ZrRh2Cu (space group P4/mmm) | r²SCAN | formation energy: -0.7 eV/atom
Na4Ni5O10 (space group P-1) | r2SCAN+U | formation energy: -1.3 eV/atom
GeSbTe3 (space group R3m) | rev-vdW-DF2 | formation energy: -0.1 eV/atom
MnPt5 (space group P4/mmm) | r²SCAN | formation energy: -0.3 eV/atom
ilmenite-type NiMnO3 | r2SCAN+U | formation energy: -1.7 eV/atom
AgNiF6 (space group P-1) | r²SCAN | formation energy: -1.6 eV/atom
YNiAl4 (space group Cmcm) | GGA-PBEsol | formation energy: -0.6 eV/atom [lab value: formation enthalpy = -327 kJ/mol (high-temperature direct synthesis calorimetry)]
Bi5Fe2O12 (space group C2/m) | r²SCAN | formation energy: -1.3 eV/atom
Sr3Hf2O7 (space group Ccce) | r²SCAN | formation energy: -3.5 eV/atom
Ca2La2O5 (space group Cmce) | HSE06 | formation energy: -3.1 eV/atom
CsAsCl4 (space group P21/c) | r²SCAN | formation energy: -1.3 eV/atom
BaCaBi (space group P4/nmm) | r2SCAN+rVV10 | formation energy: -1.0 eV/atom
Rb2NiP2 (space group Cmcm) | r2SCAN+rVV10 | formation energy: -0.6 eV/atom
fresnoite (Ba2TiSi2O8) | r2SCAN+U | formation energy: -3.4 eV/atom
Dy6Mn23 (space group Fm-3m) | r²SCAN | formation energy: -0.1 eV/atom
Sc2TiIr5B2 (space group P4/mbm) | r2SCAN+rVV10 | formation energy: -1.0 eV/atom